DFT results

According to PET-MAD-S 1.6 (machine-learned potential), CoAuSe4 (P21/c) has a mean atomic volume of 19.5 Å³/atom. At the PET-OMat-S+D3(BJ) (machine-learned potential) level, 1T-HfS₂ (P3̄m1) (-0.8% biaxial strain in the (0001) plane) shows a mean atomic volume of 21.2 Å³/atom. According to MACE-MPA-0 (machine-learned potential), BiO₂ScTe (I4mm) has a mean atomic volume of 18.6 Å³/atom. At the r2SCAN level, NaTl-type CdLi shows a mean atomic volume of 18.6 Å³/atom. At the SevenNet-l3i5 (machine-learned potential) level, ordered Sr₀.₅Ca₀.₅TiO₃ (Imm2) shows a mean atomic volume of 11.9 Å³/atom. At the non-SCC DFTB (tight binding) level, O₂Si (C2/c) (-3% uniaxial strain along [001]) shows a mean atomic volume of 13.5 Å³/atom. Measurements on unstrained O2Si (C2/c) find a volume of 17.22 Å³/atom (diffraction). According to SevenNet-0 (machine-learned potential), CuIn₂Sn (P3̄m1) (remark: doubtful: it relaxed to a cell whose proportions differ from the given one's by over 8%) has a mean atomic volume of 23.4 Å³/atom. At the PET-OMat-S (machine-learned potential) level, ordered Hf₀.₅Zr₀.₅C (P4/mmm) shows a mean atomic volume of 12.8 Å³/atom. According to SevenNet-0 (machine-learned potential), Bi₄CdGa₄Pt (C222) (at 4.5 GPa) (remark: doubtful: it relaxed to a cell whose proportions differ from the given one's by over 8%) has a mean atomic volume of 24.0 Å³/atom. At the SevenNet-l3i5+D3(BJ) (machine-learned potential) level, ordered Ga₀.₅Al₀.₅N (Pmn2₁) (at 2 GPa) shows a mean atomic volume of 10.8 Å³/atom. According to PBEsol, ordered Hg₀.₂₅Zn₀.₇₅Te (P3m1) has a mean atomic volume of 29.6 Å³/atom. According to PET-OMat-S (machine-learned potential), PtNiAl3 (P3m1) (-0.5% biaxial strain in the (11-20) plane) has a mean atomic volume of 15.0 Å³/atom. According to SevenNet-l3i5 (machine-learned potential), Cd₄CuGaO₆ (P2/m) has a mean atomic volume of 12.7 Å³/atom. According to MACE-MPA-0 (machine-learned potential), MnP-type NiSi (Pnma) (+1.6% biaxial strain in the (001) plane) has a mean atomic volume of 12.3 Å³/atom. Measurements on unstrained NiSi (Pnma) find a volume of 12.09 Å³/atom (diffraction). At the PET-OMat-S (machine-learned potential) level, ordered PbZr₀.₅Ti₀.₅O₃ (P4mm) (-1.2% biaxial strain in the (001) plane) shows a mean atomic volume of 14.5 Å³/atom. At the GFN1-xTB (tight binding) level, Mo₃S₈Sn (Imm2) (remark: doubtful: it relaxed to a cell whose proportions differ from the given one's by over 8%) shows a mean atomic volume of 18.1 Å³/atom.